{"formula": "double perovskite Br6LiRb2Y", "xc": "DD-RSH-CAM", "computed smallest valence-to-conduction band gap at the same k-point [eV]": 6.901}
{"formula": "VIrGe", "sg": "F-43m", "case": "on the lattice of VCoGe", "xc": "mTASK", "computed smallest valence-to-conduction band gap at the same k-point [eV]": 1.679}
{"formula": "1T-PtS2", "sg": "P-3m1", "case": "+2.25% shear strain between [1-100] and [0001]", "xc": "PBEsol0", "computed smallest valence-to-conduction band gap at the same k-point [eV]": 2.306}
{"formula": "Al2O3", "sg": "R3m", "measured": "Al2O3 (hR10, R-3c): band gap = 8.7 eV (ceramic, >99% purity)", "xc": "PBEsol", "computed smallest valence-to-conduction band gap at the same k-point [eV]": 3.980}
{"formula": "CsLiTe2Zn", "sg": "I-4m2", "xc": "DSH", "computed smallest valence-to-conduction band gap at the same k-point [eV]": 3.080}
{"formula": "AgLa2NaTe4", "sg": "P2/m", "xc": "HSE06", "computed smallest valence-to-conduction band gap at the same k-point [eV]": 1.957}
{"formula": "wurtzite BP", "case": "+1.6% axial strain along [0001] at fixed cross-section", "measured": "BP (F-43m): smallest direct gap = 4.25 eV (film, photo- and electroreflectance)", "xc": "CAM-B3LYP", "computed smallest valence-to-conduction band gap at the same k-point [eV]": 6.731}
{"formula": "CaMg5P4", "sg": "P-3m1", "case": "+2.4% equibiaxial strain in (0001)", "xc": "HSE06", "computed smallest valence-to-conduction band gap at the same k-point [eV]": 2.418, "energy difference ΔE with respect to the unstrained lattice [meV per atom]": 10.69, "mean in-plane stress (negative in compression) [GPa]": 3.354}